Within evGW0, ilmenite sodium bismuthate in R$\bar{3}$ (r²SCAN-relaxed geometry) is found to have a calculated energy band gap of 3.3 eV. Experiment gives it a band gap of 2.6 eV.
NaCl-type lanthanum monosulfide was studied in revTPSS, where its second-order elastic constant C$_{33}$ equals 212 GPa, its second-order elastic constant C$_{44}$ equals 21.3 GPa and its second-order elastic constant C$_{66}$ equals 21.3 GPa.
rock-salt silver fluoride in Fm$\bar{3}$m was studied in DFT-PBEsol, where its calculated energy band gap equals 0.0 eV. In experiments on AgF (Fm-3m), the band gap is 2.8 eV.
Within r2SCANh, AlB2-type magnesium diboride is found to have a bulk modulus K of 154 GPa. When MgB2 (P6/mmm) is measured, the bulk modulus is 155 GPa (hexagonal MgB2 (AlB2 type), powder, 300 K, synchrotron x-ray diffraction in diamond anvil cell).
tetragonal palladium(II) selenide in P4$_{2}$/mbc was studied in r2SCAN0, where its unit-cell parameter a equals 11.599 angstrom and its lattice parameter c equals 7.034 angstrom. Measurements on it find a = 11.565, c = 6.998 Å (153 K, diffraction).
Within r2SCAN+rVV10, C40 niobium disilicide in P6$_{2}$22 is found to have a volume per atom of 14 Å³ per atom. When it is measured, the volume is 14.60 Å³/atom (diffraction).
Within B3LYP, KNbO3 in Pm-3m is found to have a second-order elastic constant C$_{33}$ of 405 GPa, a second-order elastic constant C$_{44}$ of 103 GPa and a second-order elastic constant C$_{66}$ of 103 GPa. When KNbO3 (Pm-3m) is measured, the C44 is 90 GPa (cubic perovskite).
Within CAM-B3LYP, CoGa2O4 in Imma (on the r2SCAN+U structure) is found to have a calculated energy band gap of 5.9 eV. In experiments on CoGa2O4 (spinel, Fd-3m), the band gap is 3.55 eV.
MnGa4 in Im-3m was studied in vdW-DF2, where its heat of formation equals -0.1 eV per atom.
Within RPBE, defect chalcopyrite mercury gallium selenide is found to have a heat of formation of -0.4 eV per atom.
Within DFT-HSE06, YbVO4 in I41/amd is found to have a magnetic moment of 0.2 μB per atom.
paraelectric cesium dihydrogen phosphate was studied in DFT-PBE, where its unit-cell parameter a equals 4.976 angstrom, its cell parameter along the b axis equals 6.465 angstrom, its lattice parameter c equals 8.166 angstrom and its β equals 109.57 °. As measured, CsH2PO4 (P21/m) has a = 7.912, b = 6.383, c = 4.882 Å (295 K, on the paper's own axes).